Calculated properties

compound, symmetry, method, volume [Å³ per atom], experimental value
Zr₃O, P3̄1m, r2SCAN meta-GGA, 18, Zr3O (R-3c): volume 17.83 Å³/atom (diffraction)